DFT results

r2SCAN meta-GGA gives ScZr2Au3Al3 (Amm2, orthorhombic) (+2% biaxial (001) strain at constant perpendicular cell length) a density of states N(E) averaged over approximately EF ± 0.2 eV of 0.402 states/eV per atom, an energy difference ΔE with respect to the unstrained lattice of 13.57 meV atom⁻¹ and an average in-plane stress (σxx + σyy)/2 (tensile > 0) of 5.542 GPa.
HSE06 hybrid DFT predicts that NaLa2TlS4 (P2/m, monoclinic) has a calculated E_gap of 2.43 eV.
SevenNet-0 (machine-learned potential) gives SiO2 (Fd-3m) a volume of 17.3 Å³/atom. Experimentally, it has a volume of 15.04 Å³/atom (diffraction).
GAM predicts that GaAl3P4 (Pmm2) (-0.75% biaxial strain in the (100) plane) has a static dielectric constant of 10.1.
HSE06+D3(BJ) predicts that TiSnTaTe6 (P3m1) has a volume of 26.3 Å³/atom.
r2SCAN meta-GGA predicts that Ba3Fe2GeO9 (P-3m1, trigonal) (with the lattice vectors of Ba3Fe2SnO9) has a ⟨dNN⟩ of 2.155 Å and an avg. NN distance at the Ge site (6 neighbors) of 1.971 Å.
CHGNet 0.3.0 (machine-learned potential) gives Ba3SrNi2As2O12 (P-4m2, tetragonal) a Voigt–Reuss–Hill shear modulus of 62.46 GPa, an isotropic Young's modulus in the Voigt–Reuss–Hill (VRH) scheme of 163.9 GPa, a C11 of 234.6 GPa, a C12 of 99.18 GPa, a C13 of 110.8 GPa and a C33 of 201.5 GPa.
r2SCAN meta-GGA predicts that KYHfTiO6 (F-43m, cubic) (at p = 8 GPa) (remark: doubtful) has a reciprocal of the direction-averaged inverse hole effective mass of 1.199 mₑ.
r2SCAN meta-GGA gives hexagonal WSi2 (P6222) (+0.8% uniaxial strain along [1-100]) a volume of 13.4 Å³/atom. When unstrained WSi2 (I4/mmm) is measured, the volume is 13.48 Å³/atom (diffraction).
vdW-DF-cx predicts that CoPtNi2Si5 (Imm2) (+4.5% biaxial strain in the (001) plane) has a density of states N(E) averaged over approximately EF ± 0.2 eV of 0.423 states/eV per atom.
HSE06 hybrid DFT gives BaSr3O3 (Imm2, orthorhombic) (-0.5% (001) biaxial strain) a unit-cell parameter a of 8.110 Å, a length of lattice vector b of 8.191 Å, a lattice parameter c of 11.63 Å, a volumetric mass density of 3.852 g/cm^3, a ⟨dNN⟩ of 2.438 Å and a shortest center-to-vertex distance in the Sr coordination polyhedron of 2.398 Å.
PET-OMat-S (machine-learned potential) gives YRu4Pb6 (I-42m, tetragonal) a formation energy from the elements of 0.12 eV per atom.
MVS gives Ta3Nb4 (I4/mmm, tetragonal) a density of states N(E) averaged over approximately EF ± 0.2 eV of 1.327 states/eV per atom.
PET-OMat-S (machine-learned potential) gives Au2AgCu2Zn2 (C2/m, monoclinic) a volume of 15.1 Å³/atom.
r2SCAN+rVV10 predicts that Ca2CdZnO2S2 (P3m1) has a formation energy from the elements of -2.05 eV per atom.
PET-MAD-S 1.6 (machine-learned potential) gives Rb2BaCd2S4 (C2/m) (remark: without LO-TO splitting) a highest phonon wavenumber at q = 0 (without LO–TO splitting) of 286 1/cm.